With DFT-PBEsol, we obtain for Cu2GaBS4 (space group I-4) a calculated E_g of 1.83 eV.

Calculations on TaNbCo6Al4 (space group I4/mmm) with mBEEF yield a calculated E_g of 0.00 eV.

With PBEsol+D3, we obtain for ordered CsMgAs0.5Sb0.5 (space group P4mm, #99) a V/N of 31.7 Å³/atom.

Calculations on ordered Cd0.5Hg0.5C2N2S2 (space group I-4, #82) with DFT-r2SCAN yield a static dielectric constant ε_0 of 6.7.

With AM05, we obtain for La3CdO (space group Pm-3m, #221) (remark: without LO-TO splitting) a top zone-centre optical mode of 355 1/cm.

With PBEsol+SOC, we obtain for θ-MnN (space group I4/mmm) (+3% uniaxial strain along [110]) a near-Fermi-level density of states (DOS, window half-width ≈ 0.4 eV) of 0.437 states/eV per atom, a maximum spin magnetic moment on a single atom of 3.175 μB and a maximum absolute local orbital moment of 0.003 μB. Measurements on unstrained MnN (theta-MnN, tetragonally distorted NaCl type, I4/mmm) find an ordered moment of 3.3 μB (for Mn, 300 K, neutron powder diffraction).

With DFT (LDA), we obtain for GeSb2Se4 (space group R-3m, #166) a bulk modulus of 50 GPa.

Calculations on Ga3La2Ca (space group P4/mmm, #123) with SevenNet-0 (machine-learned potential) (remark: without LO-TO splitting) yield a top zone-centre optical mode of 130 1/cm.

Calculations on MoNbV2 (space group P4/mmm, #123) with DFT-r2SCAN (remark: without LO-TO splitting) yield a top zone-centre optical mode of 280 1/cm.

With evGW0@PBEsol, we obtain for NaK3TiS4 (space group P-43m) a calculated E_g of 3.83 eV.

With DFT-HSE06, we obtain for Ti2AuC (space group P63/mmc) a formation enthalpy of -0.75 eV/atom.

With DFT-r2SCAN, we obtain for ordered BeSe0.25Te0.75 (space group P-4m2, #115) (remark: without LO-TO splitting) a top zone-centre optical mode of 552 1/cm.